Q: What does mBEEF give for ScNiSn [No. 216]?
A: The V/N is 19.1 Å^3/atom.
In the lab, ScNiSn (Pnma) shows a volume of 18.03 Å³/atom (diffraction).